Computed values

TM predicts that CrMn2Ni5 in I4/mmm (remark: doubtful) has a magnetic moment of 0.76 μB per atom.
HSE06 gives CoNi5 in P4/mmm a magnetic moment of 0.97 μB per atom.
HSE06 gives AuAlS2 in C2/c a shortest distance between two atoms of 2.328 Å.
rev-vdW-DF2 predicts that the hexagonal PdTe(10-10) surface (3.6 Å slab) has a surface energy of 0.57 J/m².
r2SCAN gives the ordered PbS0.5Se0.5(1 0 0) surface in P4/nmm (13.0 Å slab) a computed band gap of 1.27 eV. In experiments on bulk PbS0.5Se0.5 (alloy, Fm-3m), the band gap is 0.33 eV (300 K).
PBEsol predicts that a Mo substitutional on Ru in TiSi2-type RuAl2 (sublattice concentration 1/8) (remark: doubtful) has a substitution energy of 2.23 eV.
r2SCAN predicts that the ScMnRuSi2(1 0 0) surface in I-4m2 (3.9 Å slab) has a mean distance to the nearest neighbour of 2.445 Å, a distance between the film's outermost nuclei of 3.118 Å and a shortest distance between two atoms of 2.313 Å.
HISS+SOC predicts that a sheet of HfSn2S2Se4 in C2/m (2 layers) has a computed smallest direct gap of 1.829 eV.
rev-vdW-DF2 gives W2SiC in Pmm2 a density of states within about 0.4 eV of the Fermi level of 0.545 states/eV per atom.
r2SCAN gives CeNiSb2 in P4/nmm a lattice constant a of 4.372 Å and a lattice constant c of 9.579 Å.
HSE06 predicts that SrNi2F6 in C2/m has a magnetic moment of 0.44 μB per atom.
HSE06 predicts that a film, in (110) orientation, of HfO2 (thickness ~11 Å, S replacing the outermost O atoms) has a computed band gap of 0.55 eV.
r2SCAN gives the L12 TiRh3(1 1 1) surface (11.0 Å slab) a density of states within about 0.2 eV of the Fermi level of 0.943 states/eV per atom.
r2SCAN predicts that BaMn3As3 in P63/m (remark: doubtful: it relaxed to a cell whose proportions differ from the given one's by over 8%) has a magnetic moment of 1.69 μB per atom.
r²SCAN+rVV10 predicts that the VNiGa(1 1 0) surface in I4mm (3.8 Å slab) has a surface energy of 2.14 J/m².
r2SCAN gives a Cl substitutional on O in GdSnO in P4/nmm (sublattice concentration 1/8) a density of states within about 0.4 eV of the Fermi level of 0.228 states/eV per atom, a spin polarisation near the Fermi level of 4.18 % and a largest spin moment on one atom of 6.922 μB.